Computed values

Task: estimate the SevenNet-0+D3(BJ) (machine-learned potential) result for the neutral N vacancy (site 3 of 3) in ordered In0.6Al0.4N (space group No. 166) (relative to the pure elements, supercell of 40 atoms).
Answer: E_f 2.86 eV

Task: estimate the LDA result for Y3CuAl3Ge2 (space group No. 157).
Answer: near-Fermi-level density of states (DOS, window half-width ≈ 0.4 eV) 0.413 states/eV per atom

Q: What does r2SCAN+SOC give for Al at the Si position (9-fold site) in ScRh3Si7 (space group No. 167) (1 out of 28)?
A: The near-Fermi-level density of states (DOS, window half-width ≈ 0.4 eV) is 0.095 states/eV per atom.

Q: What does r²SCAN give for CaHgBr2 (space group No. 166)?
A: The formation energy from the elements is -1.74 eV per atom.

Task: estimate the HSE06 result for the (10-10) face of Mg6In2Ga (space group No. 189) (13.9-Å-thick slab) (remark: doubtful: the k-mesh, or the interpolation on it, may be too coarse).
Answer: near-Fermi-level density of states (DOS, window half-width ≈ 0.2 eV) 0.240 states/eV per atom

Q: What does MACE-MPA-0 (machine-learned potential) give for UPS (space group No. 129)?
A: The atomic volume is 18.5 Å^3/atom.
When it is measured, the volume is 19.34 Å³/atom (diffraction).

Q: What does OFR2 give for Rh2CoAl (space group No. 225)?
A: The near-Fermi-level density of states (DOS, window half-width ≈ 0.2 eV) is 1.042 states/eV per atom, the average band velocity magnitude at EF is 1.637 10⁵ m/s, the DOS spin polarization near EF is -67.37 % and the highest spin moment of any atom is 1.994 μ_B.

Task: estimate the HSE06 result for Zn at the Si position in thortveitite-type indium disilicate (1 out of 8).
Answer: computed maximum gap around the Fermi energy 2.465 eV, computed gap between the highest occupied and lowest unoccupied levels 1.053 eV, total spin moment per cell 2 μ_B and highest spin moment of any atom 0.566 μ_B

Task: estimate the OFR2 result for Tl5In3C6 (space group No. 6).
Answer: near-Fermi-level density of states (DOS, window half-width ≈ 0.4 eV) 0.186 states/eV per atom

Q: What does HSE06 give for SrPb3Zr4Se12 (space group No. 6)?
A: The computed VBM–CBM gap is 1.43 eV.

Q: What does GGA-PBEsol give for the (100) face of orthorhombic perovskite scandium aluminate (7.8-Å-thick slab)?
A: The ionization potential (IP) is 6.49 eV.

Q: What does r2SCAN+rVV10 give for the (100) face of Rb2MnHgCl6 (space group No. 225) (7.2-Å-thick slab) (remark: not the ground state; doubtful: the run may have ended in a false, metastable or unconverged electronic or spin state)?
A: The surface formation energy is 0.46 J m⁻².

Q: What does GGA-PBEsol give for a neutral Ni-on-Cu antisite (site 2 of 4) in Pt2NiCu9 (space group Cmmm) (24-atom cell, from the pure elements)?
A: The E_f is 0.25 eV.

Task: estimate the TASK result for a 2D sheet of Mo2S2SeTe (remark: doubtful).
Answer: ionization potential (IP) 5.08 eV

Task: estimate the r²SCAN result for Ti5VSn2O2 (space group No. 38).
Answer: atomic volume 14.7 Å^3/atom

Task: estimate the r²SCAN result for Cr4GeC2As (space group No. 187) (remark: doubtful: it includes the strain energy of another functional's geometry).
Answer: formation energy from the elements 0.01 eV per atom

Task: estimate the r²SCAN result for HfZrIr2Sb2 (space group No. 111).
Answer: crystal density 11.54 g/cc, average distance from each atom to its closest neighbor 2.741 Å, length of lattice vector a 6.430 Å, c lattice constant 6.248 Å, mean nearest-neighbour (NN) distance of hafnium for a coordination number of 4 2.731 Å and mean nearest-neighbour (NN) distance of zirconium for a coordination number of 4 2.758 Å

Q: What does HSE06 give for HfTl2Ga (space group No. 69)?
A: The computed VBM–CBM gap is 0.00 eV.

Q: What does GGA-PBEsol give for Ba2SrAg12 (space group No. 69)?
A: The crystal density is 7.869 g/cc, the average distance from each atom to its closest neighbor is 2.844 Å, the length of lattice vector a is 6.326 Å, the unit-cell parameter b is 11.68 Å, the c lattice constant is 18.93 Å and the mean nearest-neighbour (NN) distance of strontium for a coordination number of 16 is 3.534 Å.

Q: What does AM05 give for Pb at the Ge position in Au3Cu2Ge (space group No. 123) (1 out of 4)?
A: The near-Fermi-level density of states (DOS, window half-width ≈ 0.4 eV) is 0.317 states/eV per atom.

Q: What does optB86b-vdW give for Pb7Sn2 (space group No. 162)?
A: The formation energy from the elements is -0.02 eV per atom.

Task: estimate the HSE12 result for a 2D sheet of AlB3N2P2 (space group No. 8) (2 layers thick).
Answer: freestanding-film absorptance A(589 nm) 0.000 % and freestanding-film absorptance A(193 nm) 23.56 %

Task: estimate the r²SCAN result for KRb3Cu2Au2Cl4Br8 (space group No. 115).
Answer: formation energy from the elements -1.20 eV per atom

Task: estimate the SOGGA result for W at the vanadium position (8-fold site) in V3Mn4Si (space group No. 166) (1 out of 12).
Answer: near-Fermi-level density of states (DOS, window half-width ≈ 0.4 eV) 0.628 states/eV per atom, DOS spin polarization near EF -21.68 %, total spin moment per cell 2.876 μ_B and highest spin moment of any atom 0.443 μ_B